{"formula": "Ge11Si", "sg": "Cm", "xc": "PBEsol", "VRH shear modulus G [GPa]": 49.69, "Young's modulus (Voigt–Reuss–Hill average) [GPa]": 120.8, "ν (Hill average)": 0.215, "empirically predicted hardness H_V [GPa]": 7.503, "longitudinal acoustic velocity (polycrystalline average) [km/s]": 5.212, "v_t (polycrystal) [km/s]": 3.140}
{"formula": "W3MoS8", "sg": "Pmm2", "case": "-1.2% biaxial strain in the (010) plane", "xc": "GW (G0W0@PBE)", "computed direct gap E_g,dir [eV]": 1.779, "measured": "Mo0.25W0.75S2 (alloy, P63/mmc): band gap 2.27 eV (1 layer, 300 K, scanning tunnelling spectroscopy)"}
{"formula": "cubic PbTiO3", "sg": "Pm-3m", "xc": "PBE", "bulk modulus [GPa]": 172, "measured": "PbTiO3 (P4mm): bulk modulus 81.56 GPa"}
{"formula": "WMo2", "sg": "P-3m1", "xc": "LDA", "average volume per atom [Å³ per atom]": 15.2}
{"formula": "Ga2NP", "sg": "P3m1", "case": "-3% biaxial strain parallel to (0001), zero out-of-plane strain", "xc": "revTPSS", "computed VBM–CBM gap [eV]": 0.00}
{"formula": "TiMo3CN3", "sg": "P3m1", "case": "-0.75% biaxial strain in the (11-20) plane", "xc": "r²SCAN", "average volume per atom [Å³ per atom]": 10.0}
{"formula": "TiNb", "sg": "R-3m", "xc": "rev-vdW-DF2", "electronic density of states near the Fermi level (within about 0.4 eV) [states/eV per atom]": 1.652}
{"formula": "InGaAsSb", "sg": "R3m", "xc": "vdW-DF-C09", "E_f [eV atom⁻¹]": -0.08}
{"formula": "Pd5Co3Ni2", "sg": "Cmmm", "case": "on the lattice of Fe5Co3Ni2", "xc": "revPBE", "electronic DOS g(E_F) [states/eV per atom]": 1.245, "spin polarisation near the Fermi level [%]": -74.01, "largest local spin magnetic moment μ_spin [Bohr magnetons]": 1.926}
{"formula": "WMo3Se8", "sg": "P-6m2", "case": "+1.5% biaxial strain in the (0001) plane", "xc": "LDA", "computed direct gap E_g,dir [eV]": 1.276}
{"formula": "Au", "sg": "Fm-3m", "xc": "r²SCAN", "elastic tensor component C44 [GPa]": 26.64, "ν (Hill average)": 0.442, "longitudinal acoustic velocity (polycrystalline average) [km/s]": 3.117, "v_t (polycrystal) [km/s]": 1.005, "θ_D from the mean sound velocity [K]": 131.0, "measured": "C44 42 GPa (fcc), Poisson's ratio 0.44 (polycrystal, 295 K), longitudinal speed of sound 3.24 km/s (polycrystal, 295 K), transverse speed of sound 1190 m/s, or 1.19 km/s (fcc), Debye temperature 162 K (fcc)"}
{"formula": "Ti2V2AlN3", "sg": "P6_3mc", "case": "pressure: 8 GPa", "xc": "PBE", "change in cell volume [%]": -3.509}
{"formula": "SiO2 (silica)", "sg": "I4_1/amd", "case": "pressure: 1.5 GPa", "xc": "GW (G0W0@PBE)", "computed VBM–CBM gap [eV]": 8.71, "measured": "SiO2 (P3121) at ambient pressure: band gap 8.6 eV (XPS valence edge plus core-level electron energy loss onset)"}
{"formula": "Y3Fe3Bi4", "sg": "Fdd2", "xc": "PBE", "net spin moment [μB per atom]": 0.00}
{"formula": "GeSi3C3Sn", "sg": "Pmm2", "case": "under uniaxial strain of -3% in the [100] direction", "xc": "PBE", "electronic density of states near the Fermi level (within about 0.2 eV) [states/eV per atom]": 0.161, "uniaxial stress σ (positive in tension) [GPa]": -7.951}
{"formula": "Ni4Mg3Si3", "sg": "Pm", "case": "lattice parameters set to Ni4Cd3Si3 values", "xc": "PBEsol", "average distance from each atom to its closest neighbor [Å]": 2.390, "average Mg-site bond length (11 nearest neighbors) [Å]": 2.796}
{"formula": "Zr2NbCN2", "sg": "P-3m1", "xc": "PBE", "mass per unit volume [g/cc]": 7.303, "average distance from each atom to its closest neighbor [Å]": 2.273, "lattice parameter a [Å]": 3.240, "c-axis lattice parameter [Å]": 7.886, "average Nb-site bond length (6 nearest neighbors) [Å]": 2.239}
{"formula": "CsRbPtI6", "sg": "F-43m", "xc": "r²SCAN", "remark": "doubtful", "hole effective mass (harmonic mean over directions) [m_e]": 0.879}
{"formula": "CdHgS2", "sg": "P3m1", "case": "17% unlike-species pairs, P3m1 ordering", "xc": "RPBE", "computed VBM–CBM gap [eV]": 0.16}
{"formula": "ScTaO4 (scandium tantalate)", "sg": "P-1", "case": "under uniaxial strain of +1.5% in the [100] direction", "xc": "HSEsol", "computed VBM–CBM gap [eV]": 4.92}
{"formula": "InBN2", "sg": "Aem2", "xc": "vdW-DF-C09", "hole effective mass (harmonic mean over directions) [m_e]": 1.046}
{"formula": "bcc molybdenum", "xc": "PBEsol+SOC", "elastic tensor component C44 [GPa]": 110.1, "measured": "C44 110 GPa (bcc)"}
{"formula": "Fe3NiB2", "sg": "Cmcm", "case": "biaxially strained by +2% in the (001) plane", "xc": "r²SCAN", "average volume per atom [Å³ per atom]": 9.2}
{"formula": "LaTaN2O", "sg": "Fmmm", "case": "+2% uniaxial deformation along [010], cell otherwise fixed", "xc": "r²SCAN", "computed direct gap E_g,dir [eV]": 1.023, "measured": "unstrained LaTaN2O (alloy, Imma): band gap 2.0 eV (optical measurement)"}